Calculated properties

With r²SCAN, we obtain for Sr2HfSnO6 [Fm-3m, #225] (pressurized to 6 GPa) a volume of 13.2 Å³/atom.

Calculations on Sn4Ge7Si [P3m1, #156] with GGA-PBEsol yield a formation energy of 0.07 eV/atom.

With PBE+D3(BJ), we obtain for WSTe [P-3m1, #164] (ordering with P-3m1 symmetry, 15% of pairs unlike) a density of 9.244 g/cm³, a mean distance to the nearest neighbour of 2.572 Å, a lattice constant a of 3.313 Å and a lattice constant c of 25.97 Å.

Calculations on TaWAl6 [C2/m, #12] with r2SCAN+SOC yield a density of states within about 0.2 eV of the Fermi level of 0.375 states/eV per atom.

With r²SCAN, we obtain for TiTa2NbC4 [Cmmm] a lattice constant a of 6.286 Å, a lattice constant b of 8.870 Å, a lattice constant c of 3.139 Å, a density of 10.45 g/cm³, a mean distance to the nearest neighbour of 2.208 Å and a shortest distance from Ta to its first shell of neighbours of 2.218 Å.

With GGA-PBEsol, we obtain for CuCdInO3 [P3m1, #156] (pressurized to 10 GPa) a density of states within about 0.2 eV of the Fermi level of 0.291 states/eV per atom.

In experiments on HfO2 (P21/c) at ambient pressure, the volume is 11.53 Å³/atom (diffraction). With GGA-PBE, we obtain for tetragonal hafnium dioxide (pressurized to 20 GPa) a volume of 10.3 Å³/atom.

With GGA-PBEsol, we obtain for Ta2S5 [C2/m, #12] a calculated band gap of 0.00 eV.

With GGA-PBE, we obtain for ordered Si2.5Ge0.5N4 [Pm, #6] (ε_biax = +3% in the (001) plane, all other strains zero) a hole mass (harmonic mean over directions) of 1.089 m_e, an energy relative to the unstrained cell of 30.53 meV/atom and a mean in-plane stress, positive in tension of 14.18 GPa.

With PET-OMAD-S (machine-learned potential), we obtain for In3P2Sb [P3m1] (+2% biaxial strain in the (0001) plane) an energy relative to the unstrained cell of 7.010 meV/atom and a mean in-plane stress, positive in tension of 1.925 GPa.

Calculations on TiZr2NbSi4 [Pmmm, #47] with GGA-PBE yield a bulk modulus of 128 GPa.

Calculations on half-Heusler LiMgBi [F-43m, #216] with GGA-PBEsol yield a shear modulus (Hill average) of 22.68 GPa, a Young's modulus (Hill average) of 55.72 GPa, an elastic constant C11 of 58.78 GPa, an elastic constant C12 of 21.94 GPa and an elastic constant C44 of 26.06 GPa.

With GGA-PBEsol, we obtain for Mn3Co3Sn2 [P-4m2, #115] (biaxial ε∥ = -2.4%, (001) plane) a net magnetic moment of 1.45 μB/atom.

With GGA-PBEsol, we obtain for fluorite-type nickel disilicide (under uniaxial strain of -4.5% in the [001] direction, other dimensions fixed) a calculated band gap of 0.00 eV.

Calculations on Ba2TiPbO6 [Amm2, #38] (biaxial ε∥ = +1.2%, (100) plane) with GGA-PBEsol yield a volume of 14.6 Å³/atom.

With GGA-PBEsol, we obtain for Li2ZrWO6 [R3, #146] (biaxial ε∥ = -0.5%, (0001) plane) a volume of 10.6 Å³/atom.